DFT results

Within r²SCAN+D3(BJ), an ultrathin sheet of 24H-cadmium iodide (1-layer slab) is found to have an ionization potential of 6.6 eV.
A (001) slab of B1 lead telluride (9.7-Å-thick slab) was studied in HSE06@PBE, where its ionization potential equals 4.7 eV. Experiment gives PbTe (Fm-3m) an ionisation energy of 5 eV (photoemission threshold).
Within optB86b-vdW, a (112̄0) slab of α-sodium aluminate (8.6-Å-thick slab) is found to have an ionization potential of 5.1 eV.
A (110) slab of zinc-blende ZnTe (13.1-Å-thick slab) was studied in DFT (PBE), where its ionization potential equals 5.2 eV. In the lab, it shows an ionisation energy of 5.75 eV ((110) face).
A (112̄0) slab of MgCd₂O₃ in #156 (3.5-Å-thick slab) was studied in DFT (PBE), where its ionization potential equals 5.6 eV.
Within DFT (PBEsol), an ultrathin sheet of antimony trisulfide is found to have an ionization potential of 6.1 eV.
Within r2SCAN meta-GGA, an ultrathin sheet of Sn₃Te₂Se₄ is found to have an ionization potential of 5.5 eV.
An ultrathin sheet of gallium(II) sulfide in #186 (layer count 3) was studied in PBE+D3(BJ), where its ionization potential equals 5.8 eV. Measurements on GaS (P63/mmc) find an ionisation energy of 6.5 eV.